Computed values

TiVO3 in R-3; r2SCAN+U; volume per atom 10 Å3/atom
KAl3SnP4 in P3m1; r2SCAN+rVV10; volume per atom 23 Å3/atom
Mn3Al3Si2N8 in P3m1; DFT-r2SCAN; volume per atom 11 Å3/atom
PrNdW2N6 in P21/m; r2SCANh; volume per atom 16 Å3/atom
SiO2 in Ia-3; DFT-r2SCAN; volume per atom 13 Å3/atom [measured: SiO2 (P3121): volume = 12.62 Å³/atom (diffraction)]
SiSe2 in I-42d; DFT-r2SCAN; volume per atom 26 Å3/atom [measured: SiSe2 (Ibam): volume = 28.28 Å³/atom (diffraction)]
Pt2BeGa2 in P-3m1; DFT-PBEsol; volume per atom 15 Å3/atom
Sr2RuPbC24H24Cl8 in P-1; r2SCAN+rVV10; volume per atom 11 Å3/atom
SF4 in P-421m; HSE06+D3; volume per atom 17 Å3/atom
SnGe6Si in I-42m; DFT-r2SCAN; volume per atom 24 Å3/atom
RbPbNb3MoO12 in R3m; DFT-r2SCAN; volume per atom 14 Å3/atom
MnSiP5 in P-1; DFT-r2SCAN; volume per atom 15 Å3/atom
Na2MgGeTe4 in I-4; DFT-r2SCAN; volume per atom 35 Å3/atom
NaCl-type LaO; DFT-r2SCAN; volume per atom 17 Å3/atom
BeSi2CN2 in I-4m2; r2SCAN+rVV10; volume per atom 9 Å3/atom
LiAu2 in R-3m; DFT-r2SCAN; volume per atom 16 Å3/atom
Ta2Pb2CS2 in R-3m; vdW-DF3-opt2; volume per atom 20 Å3/atom
NaMo3Tc3Te6Se2 in R3; r2SCAN+rVV10; volume per atom 24 Å3/atom
Li5Al10Nb3V2N20 in P21; DFT-r2SCAN; volume per atom 11 Å3/atom
ReTc2Si in P4/mmm; DFT-r2SCAN; volume per atom 14 Å3/atom
CuZnAuSiTe4 in I-4; DFT-r2SCAN; volume per atom 28 Å3/atom
Ba3Te2O9 in P63/mmc; DFT-r2SCAN; volume per atom 15 Å3/atom [measured: volume = 15.19 Å³/atom (diffraction)]
BaSnGeAs2 in P42mc; DFT-HSE06; volume per atom 29 Å3/atom
CaPdO3 in Cmcm; r2SCAN+rVV10; volume per atom 11 Å3/atom
Zn2In3VO9 in Cm; DFT-HSE06; volume per atom 12 Å3/atom
cristobalite-like BPO4; DFT-r2SCAN; volume per atom 10 Å3/atom [measured: volume = 10.38 Å³/atom (diffraction)]
Co5Si9P in P-1; DFT-r2SCAN; volume per atom 12 Å3/atom
CsNiO2 in P622; r2SCAN+U; volume per atom 20 Å3/atom
Ba2Mg3CdAs4 in P-4m2; HSE06+D3; volume per atom 24 Å3/atom
Si12C13P in I-4; DFT-r2SCAN; volume per atom 10 Å3/atom
Ca3InTe4 in Pm-3m; DFT-r2SCAN; volume per atom 32 Å3/atom
Sc6SbO12 in R-3; DFT-r2SCAN; volume per atom 11 Å3/atom